When C2ClNO (space group P-1, no. 2) is calculated with r2SCAN+D3(BJ), the formation energy is -0.1 eV per atom. When As4GeS8 (space group F-43m) is calculated with PBE0, the calculated smallest direct gap is 2.810 eV and the median energy of the optical transitions is 5.056 eV. When IrPt (space group Pm-3m) is calculated with vdW-DF2, the formation energy is 0.3 eV per atom. When Ga2Al2N2PAs (space group Amm2, no. 38) (Amm2 configuration, 50% heteroatomic pairs) is calculated with DFT-PBEsol, the density of states within about 0.4 eV of the Fermi level is 0.100 states/eV per atom and the energy relative to the Cm order is 1.767 meV/atom. We ran DFT-PBEsol on ordered Cd0.5Zn0.5Se (space group P3m1, no. 156) (under biaxial strain of -1.2% in the (0001) plane) and found that its volume is 25 Å³ per atom. We ran DFT-r2SCAN on SnNbTiHf (space group P4mm, no. 99) and found that its volume is 20 Å³ per atom. We ran PBEsol+DMFT on Al6NiTi (space group C2/m, no. 12) (C2/m configuration, 83% heteroatomic pairs) and found that its largest lasting moment of a d shell in the paramagnet is 0.159 μB, its largest instantaneous moment of a d shell is 1.671 μB and its mass enhancement of the quasiparticles is 1.132. When Zn4PbTe5 (space group I4/mmm, no. 139) is calculated with DFT (LDA) (remark: doubtful: it includes the strain energy of another functional's geometry), the formation energy is -0.1 eV per atom. We ran MACE-MPA-0 (machine-learned potential) on BaCuZn3 (space group Pm-3m) (remark: without LO-TO splitting) and found that its highest zone-center phonon frequency is 235 cm⁻¹. We ran DFT-PBEsol on Au8Ta (space group I4/mmm, no. 139) and found that its density of states within about 0.2 eV of the Fermi level is 0.396 states/eV per atom. When Sn3GaAu2Ca2 (space group Cm, no. 8) (under an applied pressure of 0.5 GPa) is calculated with vdW-DF-cx (remark: doubtful: the result may owe much to the strain of another method's geometry), the density of states within about 0.2 eV of the Fermi level is 0.315 states/eV per atom. In the lab, SnPd3 (Pm-3m) shows a volume of 15.71 Å³/atom (diffraction). We ran TM on L12 SnPd3 (space group Pm-3m, no. 221) and found that its volume is 16 Å³ per atom.